We ran Tersoff (force field) on ordered Ge$_{0.2}$Si$_{0.8}$ in #160 (-2.25% uniaxial strain along [11-20]) and found that its volume is 20.3 Å³ per atom.

When NdNi4C4 in P42/n is calculated with PBE, the volume is 10.6 Å³ per atom.

We ran PBE on SnC in #160 and found that its volume is 16.4 Å³ per atom.

We ran PBEsol on Be$_2$ZnH$_6$ in #21 and found that its volume is 9.7 Å³ per atom.

When Mg2SSe in Cm is calculated with PET-OMat-S (machine-learned potential), the volume is 25.0 Å³ per atom.

We ran MACE-MPA-0 (machine-learned potential) on Fe$_2$Co$_2$PtNi in #123 and found that its volume is 12.2 Å³ per atom.

We ran PBE on tetragonal HfO$_2$ (-1.6% biaxial strain in the (001) plane) and found that its volume is 11.0 Å³ per atom. Measurements on unstrained HfO2 (P21/c) find a volume of 11.53 Å³/atom (diffraction).

When zinc-blende GeC in F-43m (+2% biaxial strain in the (001) plane) is calculated with PET-OMat-S (machine-learned potential), the volume is 12.5 Å³ per atom.